r2SCAN+rVV10 run on YInP2 (space group No. 156) finished: cell volume per atom = 24.7 A^3/atom
r2SCAN meta-GGA run on Mg6ScZr5N12 (space group P2/c) finished: cell volume per atom = 11.4 A^3/atom
r2SCAN meta-GGA run on NaLa12Sn2VO24 (space group No. 1) finished: cell volume per atom = 16.6 A^3/atom
r2SCAN meta-GGA run on K4Li4Mo3Se7 (space group Fm-3m) finished: cell volume per atom = 23.8 A^3/atom
r2SCAN+rVV10 run on GaGe2Sb (space group No. 122) finished: cell volume per atom = 25.7 A^3/atom
r2SCAN meta-GGA run on SmCoAl (space group No. 62) finished: cell volume per atom = 18.6 A^3/atom
r2SCAN+rVV10 run on CdInPSe (space group No. 160) finished: cell volume per atom = 26.8 A^3/atom
r2SCANh run on NaSr3GeSe3 (space group No. 217) finished: cell volume per atom = 29.8 A^3/atom
r2SCAN meta-GGA run on La2Pt4Ge3P (space group No. 6) finished: cell volume per atom = 19.1 A^3/atom
r2SCAN+U run on orthorhombic YMnO3 (space group Pnma) finished: cell volume per atom = 11.4 A^3/atom [experimental value: YMnO3 (P63cm): volume = 12.41 Å³/atom (293 K, diffraction)]
r2SCAN+rVV10 run on CsMo3Te3 (space group No. 176) finished: cell volume per atom = 29.2 A^3/atom
GGA-PBEsol run on LaFe2Si2C (space group I4/mmm) finished: cell volume per atom = 14.8 A^3/atom